Calculated properties

ordered Ge0.5Si0.5O2 (Cmmm), -2% equibiaxial strain in (001)
functional: HSEsol
theoretical band gap: 5.51 eV

S1 Zr1 (P4/nmm), +1% equibiaxial strain in (001)
functional: LDA (VWN)
theoretical band gap: 0.00 eV
experiment: unstrained S1 Zr1 (NaCl type, Fm-3m): band gap = 0 eV (a metal, no gap)

O4 Si1 Zn2 (Cmmm)
functional: HSE06
theoretical smallest direct gap: 3.838 eV
experiment: O4 Si1 Zn2 (willemite, R-3): band gap = 5.4 eV

Hf1 N2 Ti2 (Immm)
functional: HISS+SOC
theoretical band gap: 0.00 eV

ZnSnSSe (Cm)
functional: r2SCAN
elastic Debye temperature: 137.7 K

Cu2GaAlO4 (Pmma)
functional: PBEsol
static dielectric constant: 10.1

Be1 Cd3 Se2 Te2 (Fmm2)
functional: SG4
electron effective mass: 0.10 electron masses

B11 TiAg, under +3.6% shear between [100] and [001]
functional: optB88-vdW
density of states within about 0.2 eV of the Fermi level: 0.520 states/eV per atom
mean Fermi velocity: 3.583 10⁵ m/s
energy relative to the unstrained cell: 3.709 meV/atom
shear stress: 1.958 GPa

Hf1 N2 Zn1 (R-3m)
functional: PET-OMat-S (machine-learned potential)
shear modulus (Hill average): 60.31 GPa
Young's modulus (Hill average): 161.1 GPa
elastic constant C11: 285.8 GPa
elastic constant C12: 64.91 GPa
elastic constant C13: 88.04 GPa
elastic constant C33: 457.9 GPa

Al3 In3 N1 P5 (P3m1), +1.5% strain applied along the [1-100] axis
functional: LDA
energy relative to the unstrained cell: 1.426 meV/atom
uniaxial stress, positive in tension: 1.582 GPa

B1 N1 (F-43m), -0.5% equibiaxial strain in (111)
functional: LDA
volume: 5.7 Å³ per atom
experiment: unstrained B1 N1 (F-43m): volume = 5.91 Å³/atom (diffraction)

Pt1 S1 Se1 (P3m1), under an applied pressure of 4 GPa
functional: r²SCAN+D3(BJ)
lattice constant a: 3.638 Å
lattice constant c: 18.77 Å
density: 9.452 g/cm³
mean distance to the nearest neighbour: 2.436 Å
shortest distance from S to its first shell of neighbours: 2.401 Å
longest distance from S to its first shell of neighbours: 2.410 Å

Cs1 F1 H1 (C2/m), -1.5% strain applied along the [100] axis
functional: PET-OMAD-S (machine-learned potential)
energy relative to the unstrained cell: 0.630 meV/atom
uniaxial stress, positive in tension: -0.619 GPa

F6 Fe1 Mg1 (R-3), +2.4% equibiaxial strain in (0001)
functional: r2SCAN
remark: doubtful: two programs disagree under PBEsol
magnetic moment: 0.50 μB per atom

C1 Nb2 Se2 (R-3m)
functional: HSE12s
density of states within about 0.2 eV of the Fermi level: 0.206 states/eV per atom

KTaF6 (Fm-3m)
functional: PBEsol+D3(BJ)-ATM
shear modulus (Hill average): 5.80 GPa
Young's modulus (Hill average): 15.67 GPa
elastic constant C11: 47.33 GPa
elastic constant C12: 2.62 GPa
elastic constant C44: 1.20 GPa

C2 Si1 Ta3 (P63/mmc)
functional: PBEsol
resistivity from phonons at 300 K (in the basal plane): 40.71 μΩ cm
resistivity from phonons at 300 K (along c): 33.88 μΩ cm
electron-phonon coupling constant λ: 0.772
electrons' mean free path at 300 K: 3.380 nm

GeBi4Te7 (P-3m1), -2.4% uniaxial strain along [11-20]
functional: LDA
energy relative to the unstrained cell: 3.473 meV/atom
uniaxial stress, positive in tension: -1.478 GPa

Hf1 Sb2 (I4/mcm)
functional: HSE06
bulk modulus: 99 GPa

MgS (F-43m)
functional: r²SCAN+rVV10
volume: 22.4 Å³ per atom
experiment: MgS (Fm-3m): volume = 17.61 Å³/atom (diffraction)

Cu2 Sn1 Zr1 (P63/mmc)
functional: MACE-MPA-0 (machine-learned potential)
elastic constant C44: 50.61 GPa
Poisson's ratio (Hill average): 0.365
longitudinal speed of sound in a polycrystal: 4.662 km/s
transverse speed of sound in a polycrystal: 2.152 km/s
elastic Debye temperature: 280.5 K

Ti3VSi2 (Cmmm)
functional: PBEsol
phonon-limited resistivity at 300 K: 46.0 μΩ cm

Y2Zr2PbSb (Imma)
functional: GAM
volume: 26.6 Å³ per atom

KNaHgTe2 (I-4m2)
functional: PET-OMat-S (machine-learned potential)
formation energy: -0.68 eV per atom

chalcopyrite AgFeSe2
functional: HISS
magnetic moment: 0.00 μB per atom

ordered Mg0.25Hg0.5Zn0.25Te (P3m1)
functional: r2SCAN
electron effective mass: 0.05 electron masses

ordered PbS0.2Se0.4Te0.4 (I4mm)
functional: rev-vdW-DF2
volume: 31.0 Å³ per atom

Ru1 Ta3 (Immm)
functional: rev-vdW-DF2
formation energy: -0.26 eV per atom

Mg5 Nb1 O6 (C2/m)
functional: r2SCAN
remark: doubtful: a missing or small moment may come from starting with too little spin, or none
mean distance from the Nb site to its 6 nearest neighbours: 2.234 Å

F6 Ta1 Tl1 (R-3m)
functional: DD-RSH-CAM
theoretical smallest direct gap: 9.274 eV

Co3 In2 W1 (P4/mmm)
functional: PBEsol
lowest optical phonon at the zone centre (negative if imaginary): 80.81 cm⁻¹

Mg1 O3 Zn2 (I4/mmm), +0.8% equibiaxial strain in (001)
functional: B1WC
theoretical band gap: 3.04 eV
experiment: Mg1 O3 Zn2 (alloy, P63mc): band gap = 3.99 eV (film, optical transmission)